DFT results

Calculations on the (110) surface of LiI [Fm-3m] (10.5 Å film) with sX-LDA yield a calculated lowest direct bandgap of 4.019 eV. Measurements on bulk LiI (NaCl structure, Fm-3m) find a band gap of 6.1 eV.
Calculations on a (11-20)-oriented film of CdInPSe (roughly 8 angstroms thick, using the ordered phase's crystallographic axes) with HSE06 yield a calculated lowest direct bandgap of 2.142 eV.
With HSEsol, we obtain for SnGe4Si [I-4m2, no. 119] a calculated lowest direct bandgap of 0.554 eV.
Calculations on an atomically thin sheet of ordered AgBr0.5I0.5 [P63mc, no. 186] (2-layer slab) with PBE0@PBE yield a calculated lowest direct bandgap of 3.049 eV.
With HSE06, we obtain for ordered Cd0.8Hg0.2S0.6Se0.4 [Imm2, no. 44] a calculated lowest direct bandgap of 1.417 eV.
With r2SCAN, we obtain for the (001) surface plane of Na2ThAg2Se4 [C2/m, no. 12] (film 20.8 angstroms in thickness) a calculated lowest direct bandgap of 1.648 eV.
With HSE06, we obtain for the (100) surface plane of Ag3AsS4 (silver thioarsenate) [Pmn21, no. 31] (film 7.7 angstroms in thickness) a calculated lowest direct bandgap of 2.679 eV.
With HSE12s, we obtain for the (110) surface plane of ordered Mg0.5Cd0.5Te [Pmc21, no. 26] (film 7.9 angstroms in thickness) a calculated lowest direct bandgap of 2.787 eV.
Calculations on ZrSe2 (zirconium diselenide) [P63mc, no. 186] with r2SCAN+D3(BJ) yield a calculated lowest direct bandgap of 1.386 eV. Measurements on ZrSe2 (P-3m1) find a smallest direct gap of 1.61 eV.
With sX-LDA, we obtain for the (110) surface of Li4UO5 [I4/m] (18.9 Å film) a calculated lowest direct bandgap of 3.752 eV.
With HISS, we obtain for SrI2 (strontium iodide) [R-3m, no. 166] a calculated lowest direct bandgap of 5.370 eV and a hole effective mass mh* harmonically averaged over directions of 0.880 m_0.
Calculations on an atomically thin sheet of As2SSe2 [R-3m, no. 166] (1L) with HSEsol yield a calculated lowest direct bandgap of 1.477 eV.
With HSE06+D3, we obtain for Sn3PtS8 [R-3m, no. 166] a calculated lowest direct bandgap of 2.225 eV.
With HSE06+D3, we obtain for Sn3S3Se2Te [Cm, no. 8] a calculated lowest direct bandgap of 0.809 eV.
With r2SCAN+rVV10, we obtain for the (11-20) surface plane of FrLuSe2 [R-3m, no. 166] (film 4.1 angstroms in thickness) a calculated lowest direct bandgap of 2.925 eV.
With r2SCAN, we obtain for ordered Ba2Si0.5Ge0.5 [R-3m, no. 166] a calculated lowest direct bandgap of 0.173 eV.
With HSE06, we obtain for the (11-20) surface plane of Tl3OAt [P63/mmc, no. 194] (film 10.8 angstroms in thickness) a calculated lowest direct bandgap of 2.135 eV.
Calculations on an atomically thin sheet of HfSSe [Cm, no. 8] (2-layer slab) with rVV10 yield a calculated lowest direct bandgap of 0.815 eV.
Calculations on α-tellurium dioxide [P41212, no. 92] with HSE06 yield a calculated lowest direct bandgap of 4.203 eV. Measurements on it find a smallest direct gap of 3.79 eV (alpha-TeO2 (paratellurite), powder, diffuse reflectance spectroscopy).
With PBEsol, we obtain for the (001) surface plane of ordered Ge0.2Si0.8 [I41/amd, no. 141] (13.7-Å-thick slab passivated with hydrogen) a calculated lowest direct bandgap of 0.786 eV.
Calculations on the (001) surface plane of GeSi2 [Pmna, no. 53] (5.5-Å-thick slab passivated with hydrogen) with HSE06 yield a calculated lowest direct bandgap of 2.655 eV.
With HISS, we obtain for an atomically thin sheet of Te2As2S [P-1, no. 2] (2-layer slab) a calculated lowest direct bandgap of 0.870 eV.
Calculations on PtSSe [R-3m, no. 166] with optB88-vdW (remark: doubtful: the gap is so narrow that the bands may be crossed or inverted) yield a calculated lowest direct bandgap of 0.711 eV.
Calculations on the (100) surface plane of Li2SrSnSe4 [I-42m, no. 121] (film 10.5 angstroms in thickness) with PBEsol yield a calculated lowest direct bandgap of 1.952 eV.
Calculations on the (010) surface of YGe2NbO6 [Amm2] (9.3 Å film) with HSE06 yield a calculated lowest direct bandgap of 3.993 eV.
With HSE06, we obtain for the (010) surface plane of ordered Cd0.5Hg0.5S [Pmc21, no. 26] (film 21.5 angstroms in thickness) a calculated lowest direct bandgap of 1.492 eV.
Calculations on the (11-20) surface plane of CsAcTe2 [R-3m, no. 166] (film 7.2 angstroms in thickness) with r2SCAN yield a calculated lowest direct bandgap of 1.664 eV.
Calculations on the (100) surface plane of ordered ZnSe0.2Te0.8 [I-4m2, no. 119] (film 6.4 angstroms in thickness) with r2SCAN yield a calculated lowest direct bandgap of 1.937 eV.
Calculations on an atomically thin sheet of Sn2Te3 [Pnma, no. 62] (1L) with r2SCAN+rVV10 yield a calculated lowest direct bandgap of 0.302 eV.
With PBEsol, we obtain for the (10-11) surface of CaZn2Bi2 [P-3m1] (3.5 Å film) a calculated lowest direct bandgap of 0.646 eV.
With PBEsol, we obtain for the (100) surface plane of ordered InP0.8As0.2 [I-4, no. 82] (film 9.3 angstroms in thickness) a calculated lowest direct bandgap of 0.969 eV.
With LDA, we obtain for an atomically thin sheet of Zr2TiS4Se2 [Cm, no. 8] (2-layer slab) a calculated lowest direct bandgap of 0.446 eV.